compound	space group	system	functional	remark	result	observed
Eu3S4	I-43d	-	HSEsol	-	calculated band gap 0.00 eV	optical gap = 1.7 eV (Th3P4 type, optical absorption edge)
CsBi$_3$Se$_5$	Pnma, no. 62	-	r²SCAN	-	lattice constant a 22.979 Å; lattice constant b 4.183 Å; lattice constant c 12.488 Å	a = 22.74, b = 4.171, c = 12.472 Å (293 K, diffraction, on the paper's own axes)
L21 Ni$_2$MnGa	-	-	AM05	-	lattice constant a 5.709 Å	a = 5.824 Å (polycrystal, 295 K, powder X-ray diffraction)
spinel CoCr2O4	Fd-3m	-	optB86b-vdW	-	spin moment of Co 2.21 μB; spin moment of Cr 2.30 μB	-
EuAuSb	P63/mmc	-	BLYP	-	magnetic moment 2.33 μB per atom	saturation moment per atom = 2.28 μB (single crystal, in a saturating field, along c, Isothermal magnetization at 2 K)
YbPO4	I41/amd	-	HSE06+D3	-	magnetic moment 0.17 μB per atom	-
CaMn2O4	Pbcm	-	GGA-PBE	-	longitudinal speed of sound 6.04 km/s; transverse speed of sound 3.63 km/s; Debye temperature 524 K	-
hydroxyl topaz (Al$_2$SiO$_4$(OH)$_2$)	Pnma, no. 62	-	BLYP	-	lattice constant a 9.099 Å; lattice constant b 8.721 Å; lattice constant c 4.753 Å	-
NaCl-type LiH	-	-	rev-vdW-DF2	-	elastic constant C33 81.5 GPa; elastic constant C44 49.7 GPa; elastic constant C66 49.7 GPa	C44 = 46.37 GPa (single crystal, 298 K, 7Li isotope, adiabatic)
ZrW2O8	P213	on the r2SCAN structure	an optimally tuned hybrid with spin-orbit coupling	-	calculated least direct gap 6.30 eV	optical gap = 4.0 eV (at an unstated temperature)
Ta$_2$AlC MAX phase	-	-	r2SCAN+D3	the same as without the splitting, since it is a metal in r²SCAN+D3	highest phonon at Γ with LO-TO splitting 675 cm⁻¹	-
jalpaite Ag$_3$CuS$_2$	-	-	vdW-DF3-opt2	-	volume 17.7 Å³ per atom	volume = 18.41 Å³/atom (diffraction)